Calculated properties

Calculations on LaScC2 (C2/m) with r2SCAN+rVV10 yield a V/N of 19.0 Å^3/atom.
Calculations on Sr2InAlO5 (Pbcn) with DFT (r2SCAN) yield a V/N of 14.6 Å^3/atom.
With DFT (r2SCAN), we obtain for Ba4CaGe (Cm) a V/N of 49.5 Å^3/atom.
With DFT (r2SCAN), we obtain for Mg2RhAs (P63/mmc) a V/N of 17.3 Å^3/atom.
Calculations on Cu2Se3 (P-1) with r2SCAN+rVV10 yield a V/N of 21.7 Å^3/atom.
Calculations on NiIn3O6 (P-1) with r2SCAN+U yield a V/N of 11.9 Å^3/atom.
With hybrid DFT (HSE06), we obtain for La5Cr5O14 (C2/c) a V/N of 12.1 Å^3/atom.
With DFT (r2SCAN), we obtain for Hf2Pd (I4/mmm) (treated as non-magnetic) a V/N of 19.3 Å^3/atom. As measured, Hf2Pd (I4/mmm) has a volume of 19.48 Å³/atom (diffraction).
Calculations on Hf2Mo2C3 (C2/m) with DFT (r2SCAN) yield a V/N of 12.7 Å^3/atom.
Calculations on ZrV2S5 (P-1) with r2SCAN+rVV10 yield a V/N of 19.1 Å^3/atom.
With DFT (r2SCAN), we obtain for MgZnBeO3 (Cc) a V/N of 9.8 Å^3/atom.
With DFT (r2SCAN), we obtain for Ag2ZrGa (Cmcm) (treated as non-magnetic) a V/N of 18.7 Å^3/atom.
With DFT (r2SCAN), we obtain for Ta3CoB4 (P-6m2) a V/N of 11.1 Å^3/atom.
With r2SCAN+rVV10, we obtain for PmP2O6Br (P21/c) a V/N of 16.0 Å^3/atom.
Calculations on Ni3O4 (C2/m) with r2SCAN+U yield a V/N of 9.8 Å^3/atom.
Calculations on SnSi6 (C2/m) with DFT (r2SCAN) yield a V/N of 22.2 Å^3/atom.